Within HSE06, PdNb4Se8 [P63/mmc] is found to have a computed electronic band gap of 0.00 eV.
Cr3Sb(PO4)6 [P1] was studied in r²SCAN+U, where its valence-band hole effective mass at an angle of 20° to the reciprocal axis a* equals 3.6 m_0, its effective hole mass 19° away from the [01−1] direction equals 11 m_0 and its effective hole mass 6° away from the [011] direction equals 19 m_0.
Within r²SCAN+rVV10 shifted to the HSE06 gap, In2SnBr6 [R3] is found to have a n_∞ of 2.16, a high-frequency dielectric constant of 4.65, a 589 nm refractive index of 2.26, a static electronic birefringence of 0.008, an optical birefringence at 589 nm of 0.013 and an Abbe no. of 14.
Within r²SCAN shifted to the HSE06 gap, BaGaF5 [P21] is found to have a n_∞ of 1.50, a high-frequency dielectric constant of 2.26, a 589 nm refractive index of 1.51, a static electronic birefringence of 0.004, an optical birefringence at 589 nm of 0.005 and an Abbe no. of 100.
CrNiB3 [Cmcm] was studied in r2SCAN, where its heat of formation equals -0.31 eV atom⁻¹.
Ba2CuZn2 [C2/m] was studied in r2SCAN, where its real part ε_1 of the complex permittivity for 633 nm light equals -10 and its imaginary part of the dielectric function at 633 nm equals 9.5.
Within r2SCAN, YRh2GeSi [I4mm] (remark: metallic, and in good metals electrons carry most of the heat) is found to have an electronic heat conductivity λ_e at 300 K by the Wiedemann–Franz–Lorenz law of 32 W/(m·K), a B/G of 1.83, a v_l of 5.83 km/s, a S-wave velocity V_S of 3.28 km/s, an average elastic wave velocity v_m of 3.65 km/s, a Debye temperature of 424 K and a minimum phonon thermal conductivity of 1.1 W/(m·K).
Within r2SCAN, La3NiGa2 [Pnma] is found to have a heat of formation of -0.54 eV atom⁻¹.
YCu2Zn10 [Fmmm] was studied in r2SCAN, where its imaginary part of the interband dielectric function at 0.5 eV equals 101, its imaginary part of the interband dielectric function at 0.75 eV equals 69, its imaginary part of the interband dielectric function at 1 eV equals 41, its imaginary part of the interband dielectric function at 1.25 eV equals 28, its imaginary part of the interband dielectric function at 1.5 eV equals 25 and its imaginary part of the interband dielectric function at 2 eV equals 22.
Zr3Ni4As4 [Pm] was studied in r2SCAN, where its ρλ figure of merit along the worst transport axis equals 133 ×10⁻¹⁶ Ω m².
Within r2SCAN, LiMnOsO6 [C2] is found to have a magnetic moment per atom of 0.00 μB per atom.
Within r2SCAN, NiRh4Pt7 [P-3m1] is found to have a ρλ figure of merit along the worst transport axis of 15.1 ×10⁻¹⁶ Ω m² and a transport spin polarization of 3 %.
iron(III) borate [Pnma] was studied in r²SCAN+U, where its shear modulus μ equals 90.8 GPa, its elastic modulus equals 234 GPa, its Poisson's ratio equals 0.29, its crystal density equals 4.10 g/cc, its bulk modulus under hydrostatic loading equals 183 GPa and its elastic anisotropy (universal index) equals 0.33. As measured, FeBO3 (R-3c) has a bulk modulus of 188 GPa (synchrotron powder XRD in a diamond anvil cell at room temperature). As measured, FeBO3 (trigonal, R-3c) has a shear modulus of 115.1 GPa (298 K, Hill average from measured single-crystal stiffnesses, Brillouin scattering), a Poisson's ratio of 0.28 (298 K, Hill average of single-crystal stiffnesses, Brillouin scattering) and a density of 4.28 g/cm³ (298 K, X-ray density).
Sc4TiCo5 [P4/mmm] was studied in r2SCAN, where its free-carrier plasma frequency equals 4.08 eV, its Fermi velocity v_F (rms) equals 5.21 ×10⁵ m/s, its bulk resistivity × electron mean free path equals 16.3 ×10⁻¹⁶ Ω m², its ħω_p,min equals 3.51 eV, its ω_p,max equals 4.34 eV and its ρ × λ (best axis) equals 14.5 ×10⁻¹⁶ Ω m².
Within r²SCAN+U, MnF3 [P321] is found to have a cell volume per atom of 11.8 A^3/atom. Experimentally, MnF3 (C2/c) has a volume of 12.55 Å³/atom (diffraction).
Sr3Pt7Ga2 [R-3m] was studied in r2SCAN, where its spectral width of the hyperbolic regime equals 0.00 eV and its interband ε_2 averaged over 800–2500 nm equals 44.
Ca2Mg2PuN4 [C2/m] was studied in r²SCAN shifted to the HSE06 gap, where its computed onset energy in excess of the band gap E_g equals 0.17 eV, its direct absorption onset at α = 10 μm⁻¹ equals 2.09 eV, its absorption coefficient at 589 nm from direct transitions equals 10 per μm and its η_max of an ideal 0.5 μm thick solar cell (direct transitions only) equals 26.1 %.
Within r2SCAN, Co2AsTe [P-6m2] is found to have a nearest-neighbour spacing d(Co–Co) of 2.36 Å, a d_NN(Co–As) of 2.53 Å and a d_NN(Co–Te) of 2.62 Å.
Within r²SCAN+U, Cu2NiF8 [P21/c] is found to have a cell volume per atom of 11.7 A^3/atom.
Ag6TaNbTe8 [P-4m2] was studied in r²SCAN+rVV10, where its electron effective mass in the ab plane equals 1.2 m_0 and its electron effective mass m_e* along the c direction equals 1.2 m_0.
Within r2SCAN, Sc3Fe2Si4 [C2/m] is found to have a d_NN(Fe–Si) of 2.26 Å and a d_NN(Sc–Si) of 2.76 Å.
FeGe2F6 [C2/c] was studied in r²SCAN+U+rVV10, where its Fe 3d orbital occupancy per atom equals 6.1, its band center ε_3d − E_VBM of occupied Fe states equals -3.40 eV, its Ge 4s orbital occupancy per atom equals 1.6, its band center ε_4s − E_VBM of occupied Ge states equals -5.68 eV, its Ge 4p orbital occupancy per atom equals 1.1 and its band center ε_4p − E_VBM of occupied Ge states equals -5.26 eV.
ScTiCoRh [P4mm] was studied in r2SCAN, where its average QTAIM charge of Sc equals 1.50 e, its average QTAIM charge of Ti equals 1.40 e, its average QTAIM charge of Co equals -1.33 e and its average QTAIM charge of Rh equals -1.58 e.
Within r2SCAN, Ge7Si9 [Pm] is found to have a heat of formation of 0.01 eV atom⁻¹.
Within r2SCAN, YPt2Zn2 [P21/m] is found to have an imaginary part of the interband dielectric function at 0.5 eV of 90, an imaginary part of the interband dielectric function at 0.75 eV of 57, an imaginary part of the interband dielectric function at 1 eV of 34, an imaginary part of the interband dielectric function at 1.25 eV of 24, an imaginary part of the interband dielectric function at 1.5 eV of 17 and an imaginary part of the interband dielectric function at 2 eV of 12.
Within r2SCAN, Y3PdGa3 [C2/m] is found to have a computed electronic band gap of 0.00 eV.
PtGeAs [Pbca] was studied in r²SCAN shifted to the HSE06 gap + spin-orbit coupling, where its computed onset energy in excess of the band gap E_g equals 0.44 eV, its direct absorption onset at α = 10 μm⁻¹ equals 1.05 eV, its absorption coefficient at 589 nm from direct transitions equals 47 per μm and its η_max of an ideal 0.5 μm thick solar cell (direct transitions only) equals 6.7 %.
Ca3AuSn2 [P4/mmm] was studied in r2SCAN, where its d_NN(Ca–Au) equals 3.11 Å and its d_NN(Ca–Sn) equals 3.34 Å.
Ba2MnAlTe5 [Cmc21] was studied in r²SCAN+rVV10, where its heat of formation equals -1.18 eV atom⁻¹.
Within r²SCAN+U, Pu2O2Cl5 [Cmmm] is found to have an abs(m_spin) on Pu (SOC) of 3.00 μB, an abs(m_spin) on O (SOC) of 0.19 μB and a total m_s (with SOC) of 6.74 μB per formula unit.
BiMnO4 [I41md] was studied in r²SCAN+U, where its electronic density of states at the Fermi level N(E_F) equals 0.11 per eV per atom.
Within r2SCAN, La2NiZn3Ga4 [P-4m2] is found to have a d_NN(Ni–Ga) of 2.47 Å, a d_NN(Zn–Ga) of 2.47 Å and a d_NN(La–Zn) of 3.28 Å.